Computed values

Calculations on triclinic C4H6Cl10Si4 in P-1, No. 2 with PET-MAD-S 1.6+D3(BJ) (machine-learned potential) yield a volume of 18.5 Å³ per atom. Experimentally, it has a volume of 18.94 Å³/atom (293 K, diffraction). Calculations on Ag8Pb in I4/mmm with MACE-MPA-0 (machine-learned potential) yield a bulk modulus of 66 GPa. With rev-vdW-DF2, we obtain for NaGaSSe in P3m1 (remark: without LO-TO splitting) a highest phonon wavenumber at q = 0 (without LO–TO splitting) of 278 cm-1. With PET-OMat-S (machine-learned potential), we obtain for rhombohedral Sc2InSe in R-3m, No. 166 a Voigt–Reuss–Hill shear modulus of 29.06 GPa, an isotropic Young's modulus in the Voigt–Reuss–Hill (VRH) scheme of 76.29 GPa, a C11 of 104.7 GPa, a C12 of 37.15 GPa, a C13 of 58.77 GPa and a C33 of 93.80 GPa. With GGA-PBEsol, we obtain for orthorhombic Sc2VAsO8 in Amm2, No. 38 a median optical transition energy of 6.992 eV. With GGA-PBEsol, we obtain for cubic Tl2SnCl6 in Fm-3m, No. 225 (-1.5% (001) biaxial strain) a calculated direct gap E_g,dir of 2.180 eV. Calculations on Fe13Ga3 in Amm2 with LDA yield a magnetization M of 1.78 μ_B/atom. Calculations on orthorhombic Ga5Sb3Se3 in Pmm2, No. 25 with B3PW91 yield a calculated direct gap E_g,dir of 1.092 eV.